Simulation summary

Crystal; Space group; Case; Method; Remark; Result; experiment
La2S2Te; P-3m1; on the lattice of Nd2S2Te; r2SCAN; -; calculated smallest direct gap 2.504 eV; -
Li2FeNi3O8; R-3m; +3% uniaxial strain along [0001]; PBEsol; doubtful; mean transverse strain -0.812 %; -
LaLuAl2O6; P-3m1; +0.75% biaxial strain in the (11-20) plane; MACE-MPA-0 (machine-learned potential); -; "energy relative to the unstrained cell 0.813 meV/atom; mean in-plane stress, positive in tension 1.395 GPa"; -
ordered CrI0.5Br2.5; -; two-dimensional (2D) nanosheet, +1% biaxial strain in its plane; PBEsol; -; "largest spin moment on one atom 2.761 μB; energy relative to the unstrained cell 1.108 meV/atom; mean in-plane stress, positive in tension 0.395 N/m"; -
LaZn2; Imma; -; r2SCAN; -; volume 22.1 Å³ per atom; volume 23.00 Å³/atom (diffraction)
Pb3ZrTi2O9; P4mm; -1.2% biaxial strain in the (100) plane; PBE; doubtful; hole mass (harmonic mean over directions) 0.605 m_e; -
CaOsO2Se; P4/mmm; -; PBE; -; volume 16.8 Å³ per atom; -
MgCu2-type SrAl2; Fd-3m; -; r2SCAN; -; density of states within about 0.2 eV of the Fermi level 0.434 states/eV per atom; -
TaNb3As2Sb2; Pmm2; -; SevenNet-l3i5 (machine-learned potential); -; lowest optical phonon at the zone centre (negative if imaginary) 45.00 cm⁻¹; -
Ta; Im-3m; +1.5% biaxial strain in the (110) plane; optB88-vdW; -; "density of states within about 0.2 eV of the Fermi level 1.417 states/eV per atom; mean Fermi velocity 5.702 10⁵ m/s; mean in-plane stress, positive in tension 3.565 GPa"; -
niobium nitride; Fm-3m; -; r2SCAN; -; "density of states within about 0.2 eV of the Fermi level 0.472 states/eV per atom; mean Fermi velocity 8.420 10⁵ m/s; shear modulus (Hill average) 118.8 GPa; Young's modulus (Hill average) 317.2 GPa; elastic constant C11 656.3 GPa; elastic constant C12 153.7 GPa"; shear modulus 165 GPa (Voigt average of elastic constants measured by neutron scattering), Young's modulus 400 GPa (sound velocity), C11 608 GPa (295 K, neutron scattering), C12 134 GPa (295 K, neutron scattering)
GeSiN2O; Cc; Cc order with 43% unlike pairs; SevenNet-0+D3(BJ) (machine-learned potential); -; volume 12.9 Å³ per atom; -
cubic cesium lead chloride; Pm-3m; -; GW (G0W0@LDA); -; calculated smallest direct gap 3.213 eV; -
C15 CaAl2; Fd-3m; -; PET-MAD-S 1.6 (machine-learned potential); -; lowest optical phonon at the zone centre (negative if imaginary) 183.6 cm⁻¹; -
Ta5NbN6; P-62m; -; rSCAN; doubtful: it includes the strain energy of another functional's geometry; formation energy -1.39 eV per atom; -
Ca2VNbO6; P4/mmm; -; r2SCAN; -; "density of states within about 0.2 eV of the Fermi level 0.245 states/eV per atom; spin polarisation near the Fermi level 84.45 %; largest spin moment on one atom 1.606 μB"; -